Calculated properties

- trigonal Ge4Si3C in P3m1: PET-OMAD-S (machine-learned potential) heat of formation 0.30 eV atom⁻¹
- tetragonal Gd3ZrO in P-4m2: MACE-MPA-0 (machine-learned potential) B0 83 GPa
- orthorhombic HfSi (hafnium monosilicide) in Cmcm: r²SCAN (remark: without LO-TO splitting) maximum zone-center phonon frequency (no LO-TO splitting) 417 cm^-1
- cubic RbK2P in Fm-3m: BEEF-vdW average volume per atom 34.6 Å3/atom
- tetragonal TiCu2Pd in P4/mmm: PBEsol+SOC DOS near EF (about ±0.4 eV) 1.303 states/eV per atom, largest local spin magnetic moment μ_spin 0.637 μB, maximum absolute site-resolved orbital moment m_orb 0.007 μB
- MgZnSe2 in R3m: PBEsol+U (remark: without LO-TO splitting) maximum zone-center phonon frequency (no LO-TO splitting) 298 cm^-1
- LaCoRh in Imma, on the lattice of LaIrRh: HISS DOS near EF (about ±0.2 eV) 0.519 states/eV per atom, spin polarization around the Fermi energy -14.85 %, largest local spin magnetic moment μ_spin 1.943 μB
- Rb2KPdCl4F2 in C2/m: HSE average volume per atom 26.2 Å3/atom
- AgZnNO4 in I-4: RPA@r2SCAN heat of formation -0.36 eV atom⁻¹
- W2RuPt3Ni2 in Fmmm: r2SCAN-L (remark: doubtful: it includes the strain energy of another functional's geometry) heat of formation -0.01 eV atom⁻¹
- cubic Tl2SBr6 in Fm-3m: LC-ωPBE calculated VBM–CBM gap 6.36 eV
- orthorhombic MnIrRhSn in Pmmm: MS-B86bl (remark: not the ground state) heat of formation -0.37 eV atom⁻¹
- orthorhombic magnesium silicon nitride in Pna2_1, ε_biax = -0.8% in the (001) plane: HSE calculated lowest direct band-gap energy E_dir 6.075 eV; vs experimental value: MgSiN2 (Pna21): smallest direct gap = 6.35 eV (film, optical transmittance)
- tetragonal Ba2CuZnO4 in P4/mmm: r²SCAN DOS near EF (about ±0.2 eV) 0.088 states/eV per atom
- CrB-type YGe: MACE-MPA-0 (machine-learned potential) average volume per atom 23.0 Å3/atom
- rhombohedral TiSe2 (titanium(IV) selenide) in R3m: rVV10 DOS near EF (about ±0.2 eV) 0.716 states/eV per atom, avg. Fermi velocity vF 1.484 10⁵ m/s
- WP2 in C2/m, +3% uniaxial strain along [100]: SG4 calculated VBM–CBM gap 0.00 eV; vs experimental value: unstrained WP2 (Cmc21): band gap = 0 eV (a metal, no gap)
- tetragonal La2PSb in P4/mmm: GGA-PBEsol min. optical phonon freq. at Γ (imag. as negative) 64.29 cm^-1
- monoclinic BaSr2NiO4 in C2/c: GGA-PBEsol average volume per atom 16.0 Å3/atom
- Cu2InAlS4 in I-42m, -3% uniaxial strain along [001]: GGA-PBEsol (remark: without LO-TO splitting) maximum zone-center phonon frequency (no LO-TO splitting) 447 cm^-1
- trigonal Ta5V in P-3m1: SevenNet-0 (machine-learned potential) C44 18.12 GPa, Hill-averaged Poisson ratio 0.455, longitudinal acoustic velocity (polycrystalline average) 3.703 km/s, S-wave velocity of the polycrystalline material 1.068 km/s, Debye temperature from elastic constants 139.5 K
- orthorhombic SnGeO4 in Pmmm, under uniaxial strain of +1.5% in the [100] direction: r²SCAN average volume per atom 10.8 Å3/atom
- rhombohedral KNa2Au3Sb2 in R-3m: SG4 average volume per atom 25.5 Å3/atom
- tetragonal ScPd2Ag in P4/mmm: WC DOS near EF (about ±0.2 eV) 0.398 states/eV per atom, avg. Fermi velocity vF 2.323 10⁵ m/s